DFT results

Crystal	Space group	System	expt.	Functional	Volume per atom [A^3/atom]
CuGaS2	P3m1	-1% biaxial strain in the (0001) plane	unstrained CuGaS2 (I-42d): volume = 18.75 Å³/atom (diffraction)	PET-OMat-S (machine-learned potential)	19